Calculated properties

HSE06 run on La2O7Pd2 (space group Fd-3m) finished: calculated E_gap = 2.06 eV
DD-r²SCANH with spin-orbit coupling run on ordered Zr0.75Ti0.25O2 (space group I-42m) finished: calculated E_gap = 5.64 eV
HSE06 run on AgDyO2 (space group R-3m) (remark: 4f levels left out) finished: calculated E_gap = 3.74 eV
HSE06 run on Ga2SeSi (space group I-42d) finished: calculated E_gap = 1.76 eV
HSE06 run on PtSbY (space group F-43m) finished: calculated E_gap = 0.87 eV [experiment: band gap 0.16 eV (high-temperature resistivity)]
HSEsol run on Cu2HgSSnTe3 (space group Cm) finished: calculated E_gap = 0.43 eV
optB86b-vdW run on MoNbSe4 (space group P-6m2) finished: calculated E_gap = 0.00 eV
HSE06 run on CsHgLaTe3 (space group Cmcm) finished: calculated E_gap = 1.83 eV
HSE06 run on MgMnTe2 (space group I-42d) finished: calculated E_gap = 3.28 eV
HSE06+D3 run on BeCu2SiTe4 (space group I-4) finished: calculated E_gap = 1.48 eV
r2SCAN run on AlMg2Rh3 (space group P-3m1) finished: calculated E_gap = 0.00 eV
r2SCAN run on Ba3MgSn3 (space group C2/m) finished: calculated E_gap = 0.00 eV